{"compound": "CuOsO₄", "space_group": "P2/c, monoclinic", "method": "DFT-r2SCAN", "atomic volume [Å3/atom]": 10}
{"compound": "MnFeCoGe", "space_group": "F4̄3m, cubic", "method": "DFT-r2SCAN", "magnetic moment [μB per atom]": 1.0, "observed": "saturation moment per atom 1.05 μB (polycrystal, 3 K, vibrating sample magnetometry)"}